First-principles data

We ran hybrid DFT (HSE06) on Cd₂GeTe₄ [I4̄, No. 82] and found that its theoretical minimum direct band gap is 1.322 eV.

When lead(II) oxide [Imm2, No. 44] (+1.6% biaxial strain in the (001) plane, other dimensions held) is calculated with hybrid DFT (HSE06), the theoretical minimum direct band gap is 2.515 eV. Measurements on unstrained PbO (P4/nmm) find a smallest direct gap of 2.84 eV (300 K, optical absorption).